- cubic K2SnCl6 in Fm-3m: SCAN (remark: doubtful) m_h* (harmonic average over directions) 1.439 m_0
- BaCdCu2P2 in P-3m1: r²SCAN mean atomic volume 19.5 Å^3/atom
- Rb2NbBr2I4 in I4/mmm: PBEsol+DMFT maximum PM-phase persistent d-shell moment 0.983 μ_B, instantaneous d-shell moment (maximum over sites) 1.726 μ_B
- Y2MnCuSi4 in Amm2: MS-B86bl magnetization M 0.29 μB/atom
- Ag2CdSiSe4 in I-42m: r²SCAN conduction-band effective mass 0.12 m_0
- Ta2Nb7 in C2/m: r²SCAN crystal density 10.36 g/cc, average distance from each atom to its closest neighbor 2.830 angstrom, angle between the a and c axes of the conventional cell 111.3 degrees, shortest Nb–neighbor distance in the first coordination shell 2.817 angstrom, distance from niobium to the furthest atom in its first coordination sphere 3.356 angstrom
- Rh2Ir4In7Sn in Pm: PET-OMat-S (machine-learned potential) compression modulus 113 GPa
- ε-Bi2O3: r²SCAN mean atomic volume 18.1 Å^3/atom [experiment: volume 17.62 Å³/atom (293 K, diffraction)]
- CsAgO2 in Cmcm: HSE computed direct band gap 3.029 eV
- CsKMoBr6 in F-43m, keeping the CsKUBr6 lattice: HSE magnetization M 0.22 μB/atom
- VRuCoGa in P4mm: HSE lowest Γ-point phonon frequency excluding acoustic modes (imaginary reported as negative) 144.3 cm⁻¹
- HfV2SiC4 in P3m1: LDA electronic DOS in a window of about ±0.2 eV centered on the Fermi energy 0.677 states/eV per atom
- CoPt6Fe5 in Cmmm, at 10 GPa: GGA-PBEsol distance from cobalt to the furthest atom in its first coordination sphere 2.623 angstrom, dilatation ΔV/V -3.712 %
- Fe6CoPt2Ni3 in P4mm: GGA-PBEsol a-axis length 2.609 angstrom, cell length c 20.76 angstrom, crystal density 11.28 g/cc, average distance from each atom to its closest neighbor 2.498 angstrom
- Mo2RuNiSi2 in R3m: GGA-PBEsol electronic DOS in a window of about ±0.4 eV centered on the Fermi energy 0.915 states/eV per atom, degree of spin polarisation around E_F 7.37 %, maximum local spin moment 0.384 μ_B
- Hf5Fe4Au in P4/mmm: MACE-MPA-0 (machine-learned potential) (remark: without LO-TO splitting) highest-frequency Γ mode without LO–TO splitting 231 cm⁻¹
- LaNa2BiS4 in P-1, under uniaxial strain of -2% in the [001] direction: GGA-PBEsol computed direct band gap 2.634 eV
- Mg2TaN3 in C2/c, under uniaxial strain of +0.75% in the [010] direction: DD-RSH-CAM computed energy band gap 3.05 eV
- WIn8 in I4/mmm: r²SCAN electronic DOS in a window of about ±0.2 eV centered on the Fermi energy 0.608 states/eV per atom
- Y3PbC in Pm-3m, (110) in-plane biaxial strain of +0.8%: PET-MAD-S 1.6 (machine-learned potential) mean atomic volume 24.0 Å^3/atom
- C in R-3m, under uniaxial strain of +1% in the [0001] direction: r2SCAN+rVV10 mean atomic volume 9.0 Å^3/atom [experiment: unstrained C (Fd-3m): volume 5.67 Å³/atom (diffraction)]
- LuAlH6 in R-3m, at 2 GPa: GGA-PBEsol conduction-band effective mass 0.26 m_0
- Cr3Si-type Nb3Si, (001) in-plane biaxial strain of -2.25%: r2SCAN+rVV10 (remark: doubtful) energy relative to the unstrained structure 16.56 meV/atom
- C5H12Cl2N4OZn in P-1, at 3 GPa: r2SCAN+D3(BJ) conduction-band effective mass 2.51 m_0
- Ag2AlH5 in P4/mmm: r²SCAN mean atomic volume 10.8 Å^3/atom
- MnCo2In in Fm-3m: PBEsol+DMFT maximum PM-phase persistent d-shell moment 3.587 μ_B, instantaneous d-shell moment (maximum over sites) 3.740 μ_B
- Cs2MgPb in Cmcm: SOGGA mean atomic volume 46.0 Å^3/atom
- CoNi2Cu3Al6 in Pm, (001) in-plane biaxial strain of +1.5%: HSE computed energy band gap 0.00 eV
- MgSc2Fe in P4/mmm, -2% biaxial strain in the (001) plane: SevenNet-0 (machine-learned potential) lowest Γ-point phonon frequency excluding acoustic modes (imaginary reported as negative) 61.73 cm⁻¹
- ZrMoSnS6 in Cm: PET-MAD-S 1.6 (machine-learned potential) (remark: doubtful: it includes the strain energy of another functional's geometry) E_form -0.94 eV/atom
- Hf2MnCo3 in R-3m: GGA-PBEsol (remark: doubtful) E_MCA (positive: easy axis, negative: easy plane) -0.255 meV/atom, magnetocrystalline anisotropy energy density (positive for an easy axis) -3.104 MJ/m³
- Li2InBS4 in Fmm2: GGA-PBEsol crystal density 3.049 g/cc, average distance from each atom to its closest neighbor 2.120 angstrom